Simulation summary

When TaVGa (space group Imma) (+0.5% biaxial strain in the (100) plane) is calculated with HSE12s, the calculated VBM–CBM gap is 0.0 eV. We ran GW (G0W0@HSE06) on SnZnCu2S3Se (space group P1, #1) (under uniaxial strain of -1% in the [010] direction) and found that its calculated VBM–CBM gap is 1.0 eV. We ran HSE06 on double perovskite strontium aluminum tantalate (space group Fm-3m, #225) (under an applied pressure of 5 GPa) and found that its calculated VBM–CBM gap is 5.2 eV. We ran HSE06 on Cd2AgSc (space group Fm-3m, #225) (+1.6% isotropic strain within the (111) plane) and found that its calculated VBM–CBM gap is 0.0 eV. We ran evGW0@r2SCAN on Ga3InAs4 (space group Pm, #6) and found that its calculated VBM–CBM gap is 0.9 eV. In experiments on In0.25Ga0.75As (alloy, F-43m), the band gap is 1.18 eV (film, strained on GaAs, optical measurement). When HgPtTi (space group P4/nmm, #129) (strained +2.4% in shear between [100] and [001]) is calculated with r²SCAN, the calculated VBM–CBM gap is 0.0 eV. When Mo2IrSi3 (space group P4/mmm) is calculated with HSEsol, the calculated VBM–CBM gap is 0.0 eV. When Sc3K3TeSe5 (space group Cm, #8) is calculated with r2SCAN+D3(BJ)-ATM, the calculated VBM–CBM gap is 1.6 eV. When GaB2NAs2 (space group P3m1, #156) is calculated with HSE12, the calculated VBM–CBM gap is 1.1 eV. We ran WC on SZO (space group R-3c, #167) and found that its calculated VBM–CBM gap is 3.6 eV. When W2VHf (space group Cmmm, #65) is calculated with optB88-vdW, the calculated VBM–CBM gap is 0.0 eV. We ran HSE06 on InKP2S6 (space group Imm2, #44) and found that its calculated VBM–CBM gap is 2.2 eV. When GaPtZr4 (space group I422, #97) is calculated with HSE12s, the calculated VBM–CBM gap is 0.0 eV. We ran LDA+SOC on CsZnAs (space group C2/m) (at 2 GPa) and found that its calculated VBM–CBM gap is 0.9 eV. When ZnNiLu2Si2 (space group Pmm2, #25) is calculated with HSE06, the calculated VBM–CBM gap is 0.0 eV. When AlHf4C2Se (space group P-6m2, #187) is calculated with HSE06, the calculated VBM–CBM gap is 0.0 eV. When Sn2GeSiO6 (space group R3, #146) is calculated with LAK, the calculated VBM–CBM gap is 2.0 eV. When laughing gas (space group Pnma, #62) (under an applied pressure of 1 GPa) is calculated with HSE06+D3, the calculated VBM–CBM gap is 7.5 eV. When BiZnCsF6 (space group P312, #149) is calculated with GW (G0W0@HSE06), the calculated VBM–CBM gap is 7.9 eV. When PdKRbBr4 (space group Pmmm, #47) is calculated with r2SCANh, the calculated VBM–CBM gap is 2.4 eV. We ran Hartree-Fock on PtHfS4 (space group P-3m1, #164) (+2% equibiaxial strain in (0001), other strain components zero) and found that its calculated VBM–CBM gap is 7.5 eV. We ran r²SCAN on BiCsN (space group C2/m, #12) and found that its calculated VBM–CBM gap is 0.0 eV. We ran vdW-DF-C09 on InAl5GaP4Sb3 (space group Cm) and found that its calculated VBM–CBM gap is 0.4 eV. When AgReF6 (space group R-3, #148) is calculated with OFR2, the calculated VBM–CBM gap is 0.0 eV. When ZnCaGe2 (space group R-3m, #166) is calculated with r²SCAN, the calculated VBM–CBM gap is 0.0 eV. When Hg3CdS4 (space group I-42m, #121) is calculated with r²SCAN, the calculated VBM–CBM gap is 0.2 eV. When Ag3Sc2Ba (space group P4/mmm, #123) (lattice fixed to that of BaY2Ag3) is calculated with PBEsol, the calculated VBM–CBM gap is 0.0 eV. When AlTa (space group I41/amd, #141) is calculated with HSE06, the calculated VBM–CBM gap is 0.0 eV. In the lab, AlTa (phase not stated) shows a band gap of 0 eV (metallic, no gap). We ran HSE06 on InTe (space group Immm) and found that its calculated VBM–CBM gap is 0.0 eV. In experiments on InTe (tetragonal TlSe-type, I4/mcm), the band gap is 0.4 eV (77 K, scanning tunnelling spectroscopy). We ran HISS on ZnIrMg (space group Amm2, #38) and found that its calculated VBM–CBM gap is 0.0 eV. We ran vdW-DF-cx on CuAuSrSi2 (space group F222, #22) and found that its calculated VBM–CBM gap is 0.0 eV. When TiW (space group Imma) is calculated with r²SCAN, the calculated VBM–CBM gap is 0.0 eV.